Simulation summary

## CsBa4O4 (space group Cmcm)
r2SCAN+rVV10 results
shear modulus: 11 GPa
Young's modulus: 27 GPa

## K3ZnW2O9 (space group P21/c)
r2SCAN+U results
density: 4.08 g/cm³
energy above competing phases: 135 meV/atom

## Cs15KLi16Co7O28(CO4) (space group P1)
r2SCAN+U results
energy of formation: -1.6 eV per atom

## Pb2Y2O7 (space group Fd-3m)
DD-r2SCANH with spin-orbit coupling results
computed band gap: 2.9 eV

## K2MgB4N4H20 (space group I41/a)
r²SCAN results
volume: 10 Å³ per atom
experiment: volume 10.09 Å³/atom (298 K, diffraction)

## Ti5Pd25Te8 (space group I4/m)
r²SCAN results
volume: 21 Å³ per atom

## BaCdTe2 (space group I4/mcm)
r2SCAN+rVV10 results
shear modulus: 23 GPa
Young's modulus: 58 GPa

## Mg3Pd20Si6 (space group F-43m), (111) surface plane
RPBE results
adsorption energy of H by RPBE: -0.23 eV